First-principles data

HfS2 in P-3m1 by HSE => calculated band gap E_g 2.07 eV; vs observed: band gap 1.9 eV
MgZnO2 in Pna21, temperature: 300 by Boltzmann equation in r²SCAN => average lattice thermal conductivity at 300 K from the Boltzmann transport equation with r2SCAN 24.96 W m⁻¹ K⁻¹, 300 K lattice thermal conductivity (LTC) in the lowest-κ direction from r2SCAN Boltzmann transport calculations 23.59 W m⁻¹ K⁻¹, r2SCAN Boltzmann-transport lattice thermal conductivity anisotropy (highest/lowest direction) at 300 K 1.14, ⟨Γ/ω⟩ (phonon BTE, r2SCAN, 300 K) 0.86 %, Wigner coherence term as a fraction of the total lattice thermal conductivity at 300 K (r2SCAN, Boltzmann transport) 1.01 %
Bi2Ge3Te6 in R3m by r²SCAN+rVV10 => mass per unit volume 6.93 g/cm^3, energy above the convex hull of competing phases 58 meV/atom, cohesive energy 3.05 eV/atom, DOS at E_F 0.10 per eV per atom; vs observed: density 7.15 g/cm³ (directly measured density)
Ag2CuAsS4(010) surface in Pc by r²SCAN+rVV10 => ionization potential 5.56 eV
anti-NiAs-type NbN by r²SCAN, Reuss's bound at 300 K => bulk modulus (Reuss bound) at 300 K calculated with r²SCAN 323.2 GPa; vs observed: NbN (hexagonal epsilon-NbN, P63/mmc): bulk modulus 360 GPa (powder, synchrotron XRD in diamond-anvil cell)
monoclinic CaC2-III by r²SCAN => calculated smallest direct gap 3.08 eV
CaSb4Te7 in P-3m1 by HSE06+D3 => formation energy from the elements -0.40 eV/atom
CdZn4Se5 in I-4, temperature: 900, bands: hse06, carriers: electrons, doping: 19 by AMSET without the carriers' screening of phonons (r²SCAN's bands fitted to HSE06's, with spin-orbit coupling) => AMSET electron drift mobility at T = 900 K 90 cm²/Vs, AMSET electron mobility along the second-best axis at 900 K 90 cm²/Vs, POP share of the total electron scattering rate at 900 K (pure crystal) 96 %, intrinsic electron–polar-phonon scattering rate at 900 K 121.0 per ps, electron mobility at n = 10¹⁹ cm⁻³ and 900 K (AMSET) 75 cm²/Vs, AMSET n-type conductivity at 900 K for n = 10¹⁹ cm⁻³ 120 S/cm
Zr10In3Bi3 in P-62m by r²SCAN => formation energy from the elements -0.43 eV/atom
YHf2N3 in P-3m1 by r²SCAN with the coupling to phonons => Sommerfeld constant γ from r2SCAN 5.57 mJ/(mol K²)
MgCdZn2S4 in I-4, temperature: 300 by r²SCAN+rVV10 => LTC in the direction of easiest heat flow at 300 K from the phonon Boltzmann equation at the r2SCAN level 10.17 W m⁻¹ K⁻¹, average lattice thermal conductivity κ_L at 300 K without isotope scattering (Boltzmann transport equation, r2SCAN) 10.14 W m⁻¹ K⁻¹, four-phonon scattering fraction for heat-carrying modes at 300 K from the Boltzmann transport equation with r2SCAN 14.5 %, thermal-conductivity-weighted median phonon mean free path at 300 K from r2SCAN BTE calculations 201.2 nm, BTE-calculated LTC along the a axis at 300 K using r2SCAN 10.17 W m⁻¹ K⁻¹, κ_ph(300 K) parallel to b from the Peierls–Boltzmann equation at the r²SCAN level 10.17 W m⁻¹ K⁻¹
Pm3CO2(131) surface in C2/c by r²SCAN => γ_surf 0.99 J m⁻²
La11Ru4Cd9 in Cmmm by r²SCAN, for the best-conducting or the mean polarisation => energy of the first plasmon for the polarisation of highest conductivity or averaged over polarisations 11.48 eV
double perovskite Sr2NdBiO6(11-1) surface by r²SCAN => γ_surf 1.07 J m⁻²
AgBiO2 in P21/m by r²SCAN+rVV10 => mass per unit volume 8.34 g/cm^3, energy above the convex hull of competing phases 26 meV/atom, cohesive energy 3.73 eV/atom
BaBi2O6 in P-31m by PBE0 => atomic volume 17.3 Å3/atom
Mo2C(21-31) surface in P-31m by r²SCAN => γ_surf 2.90 J m⁻²
NiInSb in F-43m by r²SCAN+rVV10 => formation energy from the elements -0.19 eV/atom
Ga4GeSb2Te in I-42m, temperature: 300, grain: 2 by Boltzmann equation in the hybrid HSE06 => average lattice thermal conductivity at 300 K from the Boltzmann transport equation (HSE06) 13.02 W m⁻¹ K⁻¹, κ_L along the lowest-κ direction at 300 K (HSE06, BTE) 12.04 W m⁻¹ K⁻¹, ratio of κ_L along the most conductive direction to that along the least conductive at 300 K (Boltzmann transport, HSE06) 1.12, average phonon linewidth as a percentage of frequency at 300 K from a BTE calculation at the HSE06 level 0.73 %, coherence fraction κ_C/κ_L at 300 K (HSE06, BTE) 0.70 %, direction-averaged κ_L for 2 nm grains at 300 K from the HSE06 phonon BTE 0.671 W m⁻¹ K⁻¹
HgZnSeS in R3m by AMSET without the carriers' screening of phonons (r²SCAN's bands fitted to HSE06's, with spin-orbit coupling) => POP share of the total electron scattering rate at 900 K (pure crystal) 97 %, thermoelectric power factor (PF) anisotropy ratio, best/worst axis, with electron doping optimised for the best axis (AMSET, T = 900 K) 1.1, n-type PF_max at 900 K (AMSET, best axis) 4.5 μW/(cm K²), AMSET n-type conductivity at 900 K for n = 10¹⁹ cm⁻³ 126 S/cm, electron mobility at n = 10¹⁹ cm⁻³ and 900 K (AMSET) 79 cm²/Vs
Ca3AlSbO7 in I4mm by HSE => formation energy from the elements -2.58 eV/atom
Sr2SeS in R-3m by AMSET without the carriers' screening of phonons (r²SCAN's bands fitted to HSE06's, with spin-orbit coupling) => p-type carrier mobility at 900 K computed with AMSET 2 cm²/Vs, p-type PF_max (AMSET, 900 K) 3.7 μW/(cm K²), Seebeck coefficient calculated with AMSET at 900 K and a hole concentration of 10¹⁹ cm⁻³ 463 uV/K, ZT_max (p-type, T = 900 K, κ_ph assumed) 0.27, AMSET hole mobility along the second-best axis at 900 K 3 cm²/Vs, hole POP scattering rate at 900 K (undoped crystal) 659.5 per ps
ScMg2Sn in P4/mmm by r²SCAN+rVV10 => shear modulus 48 GPa, modulus of elasticity 115 GPa
Zn5Te4S in Imm2 by Boltzmann equation in r²SCAN+rVV10 => Wigner coherence term as a fraction of the total lattice thermal conductivity at 300 K (r2SCAN, Boltzmann transport) 1.27 %, κ_L,max/κ_L,min (r2SCAN+vdW, 300 K) 1.28, lowest directional κ_L at 300 K (r2SCAN+vdW) 7.91 W m⁻¹ K⁻¹, mean fractional phonon linewidth ⟨Γ/ω⟩ at T = 300 K from vdW-corrected r²SCAN 1.3 %, average lattice thermal conductivity at 300 K from the Boltzmann transport equation with r2SCAN 9.02 W m⁻¹ K⁻¹